Calculated properties

Calculations on rock-salt AgBr (space group Fm-3m, no. 225) with PBEsol yield a Poisson's ratio (Hill average) of 0.406, a longitudinal speed of sound in a polycrystal of 3.125 km/s, a transverse speed of sound in a polycrystal of 1.245 km/s and an elastic Debye temperature of 148.1 K. Measurements on it find a Poisson's ratio of 0.401 (treated as isotropic solid), a longitudinal speed of sound of 2.9 km/s and a Debye temperature of 144 K (298 K, calorimetric, fitted to room-temperature data).
Calculations on zinc-blende AlP (space group F-43m) (+2.4% uniaxial strain along [001]) with PBEsol yield a Poisson's ratio (Hill average) of 0.269, a longitudinal speed of sound in a polycrystal of 7.877 km/s, a transverse speed of sound in a polycrystal of 4.426 km/s and an elastic Debye temperature of 534.9 K. As measured, unstrained AlP (F-43m) has a Debye temperature of 687 K (300 K).
With PBEsol, we obtain for antifluorite Na2Se a Poisson's ratio (Hill average) of 0.253, a longitudinal speed of sound in a polycrystal of 4.137 km/s, a transverse speed of sound in a polycrystal of 2.380 km/s and an elastic Debye temperature of 266.5 K.
With PBEsol, we obtain for rock-salt InN (space group Fm-3m) a Poisson's ratio (Hill average) of 0.255, a longitudinal speed of sound in a polycrystal of 6.117 km/s, a transverse speed of sound in a polycrystal of 3.506 km/s and an elastic Debye temperature of 498.8 K. Experiment gives InN (wurtzite, P63mc) a Debye temperature of 660 K (calorimetric, calorimetry).
With PBEsol, we obtain for Heusler TiRu2Al (space group Fm-3m) a Poisson's ratio (Hill average) of 0.308, a longitudinal speed of sound in a polycrystal of 6.569 km/s, a transverse speed of sound in a polycrystal of 3.460 km/s and an elastic Debye temperature of 481.8 K.
With PBEsol, we obtain for rock-salt ScAs (space group Fm-3m, no. 225) a Poisson's ratio (Hill average) of 0.246, a longitudinal speed of sound in a polycrystal of 5.800 km/s, a transverse speed of sound in a polycrystal of 3.364 km/s and an elastic Debye temperature of 410.4 K.
Calculations on CsCl-type IrAl with PBE yield a Poisson's ratio (Hill average) of 0.328, a longitudinal speed of sound in a polycrystal of 5.130 km/s, a transverse speed of sound in a polycrystal of 2.595 km/s and an elastic Debye temperature of 361.8 K.
Calculations on pyrite-type NiAs2 (space group Pa-3) with PBEsol yield a Poisson's ratio (Hill average) of 0.297, a longitudinal speed of sound in a polycrystal of 5.404 km/s, a transverse speed of sound in a polycrystal of 2.903 km/s and an elastic Debye temperature of 386.8 K.
With PBEsol, we obtain for WHfN2 (space group P-6m2, no. 187) a Poisson's ratio (Hill average) of 0.231, a longitudinal speed of sound in a polycrystal of 6.318 km/s, a transverse speed of sound in a polycrystal of 3.737 km/s and an elastic Debye temperature of 557.8 K.
Calculations on B3 AlSb (at 2 GPa) with PBEsol yield a Poisson's ratio (Hill average) of 0.297, a longitudinal speed of sound in a polycrystal of 4.809 km/s, a transverse speed of sound in a polycrystal of 2.586 km/s and an elastic Debye temperature of 282.5 K. Measurements on AlSb (F-43m) at ambient pressure find a Poisson's ratio of 0.268 (isotropic average of measured elastic constants), a longitudinal speed of sound of 4.85 km/s (298 K) and a transverse speed of sound of 2.84 km/s. Measurements on AlSb (zincblende, F-43m) at ambient pressure find a Debye temperature of 292 K (300 K).
With PBEsol, we obtain for YGaN2 (space group P-4m2) (+1.5% biaxial strain in the (110) plane) a Poisson's ratio (Hill average) of 0.389, a longitudinal speed of sound in a polycrystal of 5.750 km/s, a transverse speed of sound in a polycrystal of 2.453 km/s and an elastic Debye temperature of 338.1 K.
With PBEsol, we obtain for cubic CdSe (space group F-43m, no. 216) a Poisson's ratio (Hill average) of 0.365, a longitudinal speed of sound in a polycrystal of 3.610 km/s, a transverse speed of sound in a polycrystal of 1.667 km/s and an elastic Debye temperature of 183.6 K. In the lab, CdSe (P63mc) shows a Poisson's ratio of 0.37, a longitudinal speed of sound of 3.86 km/s (300 K) and a Debye temperature of 180 K. In the lab, CdSe (hexagonal, class 6mm, P63mc) shows a transverse speed of sound of 1540 m/s (piezoelectrically stiffened shear mode v4D).
With PBEsol, we obtain for antifluorite Li2S (space group Fm-3m) (at 20 GPa) a Poisson's ratio (Hill average) of 0.320, a longitudinal speed of sound in a polycrystal of 8.765 km/s, a transverse speed of sound in a polycrystal of 4.511 km/s and an elastic Debye temperature of 667.9 K.
Calculations on rock-salt NaCl with PBEsol yield a Poisson's ratio (Hill average) of 0.254, a longitudinal speed of sound in a polycrystal of 4.629 km/s, a transverse speed of sound in a polycrystal of 2.656 km/s and an elastic Debye temperature of 314.1 K. In the lab, it shows a Poisson's ratio of 0.25 (cubic, polycrystal, 293 K), a longitudinal speed of sound of 4.51 km/s (halite), a transverse speed of sound of 2.71 km/s (rock salt, 293 K) and a Debye temperature of 308 K (calorimetric).
Calculations on rock-salt LiH with PBEsol yield a Poisson's ratio (Hill average) of 0.068, a longitudinal speed of sound in a polycrystal of 10.82 km/s, a transverse speed of sound in a polycrystal of 7.365 km/s and an elastic Debye temperature of 1203 K. Experiment gives it a Poisson's ratio of 0.106 (isotropic average of measured elastic constants), a longitudinal speed of sound of 10.67 km/s (polycrystal, 298 K, 6Li isotope, ultrasound), a transverse speed of sound of 7.18 km/s (polycrystal, 298 K, 6Li isotope, ultrasound) and a Debye temperature of 1190 K (calorimetric, 7LiH, low-temperature value).
Calculations on zinc-blende InSb (space group F-43m, no. 216) with PET-OMAD-S (machine-learned potential) yield a Poisson's ratio (Hill average) of 0.293, a longitudinal speed of sound in a polycrystal of 3.749 km/s, a transverse speed of sound in a polycrystal of 2.028 km/s and an elastic Debye temperature of 206.8 K. In experiments on it, the Poisson's ratio is 0.298 (isotropic average of measured elastic constants), the longitudinal speed of sound is 3.59 km/s (293 K), the transverse speed of sound is 1.91 km/s (293 K) and the Debye temperature is 202 K.